DFT results

| Crystal | Space group | Case | Functional | Remark | Cell volume per atom [Å³/atom] | expt. |
|---|---|---|---|---|---|---|
| SrBaDySbO6 | F-43m | - | DFT-PBE | - | 15 | - |
| HfMn2Pd9 | R-3m, no. 166 | - | DFT-PBE | - | 16 | - |
| AlInPSb | Pmm2 | - | DFT-PBE | - | 28 | - |
| ordered Sn0.125Si0.875 | P3m1, no. 156 | - | PET-MAD-S 1.6 (machine-learned potential) | - | 22 | - |
| CoAg | P-6m2 | - | DFT-PBEsol | - | 14 | - |
| layered perovskite Li2SrTa2O7 | I4/mmm, no. 139 | -1.2% biaxial strain in the (001) plane | SevenNet-l3i5 (machine-learned potential) | - | 12 | unstrained Li2SrTa2O7 (I4/mmm): volume = 11.83 Å³/atom (diffraction) |
| TaNb5N6 | P-6, no. 174 | - | MACE-MPA-0 (machine-learned potential) | - | 11 | - |
| SiO2 | Pna2_1, no. 33 | - | rigid-ion Morse (force field) | doubtful | 15 | SiO2 (P3221): volume = 12.54 Å³/atom (diffraction) |
| TiZrGe | Cmcm, no. 63 | +1.2% biaxial strain in the (001) plane | PET-MAD-S 1.6 (machine-learned potential) | - | 19 | - |
| TiNbSiGe | Pmm2, no. 25 | -2% biaxial strain in the (001) plane | DFT-PBEsol | - | 15 | - |
| AgSbSe2 | P3m1, no. 156 | - | DFT-PBE | - | 31 | - |
| ordered Sc0.75Ga0.25N | P-6m2, no. 187 | - | PET-MAD-S 1.6 (machine-learned potential) | - | 13 | - |
| ordered Ga0.5Al0.5As | F-43m, no. 216 | - | DFT-PBEsol | - | 23 | - |
| Al2PAs | P-4m2 | - | revPBE | - | 23 | - |
| Li2BiSbTe4 | Pmma, no. 51 | - | SevenNet-l3i5 (machine-learned potential) | - | 30 | - |
| RuGe | Pm-3m | -2.4% uniaxial strain along [001] | PET-OMat-S (machine-learned potential) | - | 14 | - |
| rutile SnO2 | - | +1.5% uniaxial strain along [001] | DFT (LDA) | - | 12 | unstrained SnO2 (P42/mnm): volume = 11.91 Å³/atom (diffraction) |
| GaBNP | P3m1 | - | DFT-PBE | - | 12 | - |
| LaRhGe3 | I4mm, no. 107 | -1.5% biaxial strain in the (110) plane | DFT-r2SCAN | - | 20 | - |
| Zn3S2Se | Cm, no. 8 | - | DFT-r2SCAN | - | 21 | - |
| CdIn | Pmmn, no. 59 | -1.5% biaxial strain in the (001) plane | DFT-PBEsol | - | 23 | - |
| LaLiOS | P4/nmm, no. 129 | - | CHGNet 0.3.0 (machine-learned potential) | - | 17 | - |
| HMnSe2 | Cmcm, no. 63 | - | DFT-PBEsol | - | 17 | - |
| FeSi-type RuSi | P2_13, no. 198 | - | DFT-PBE | - | 13 | - |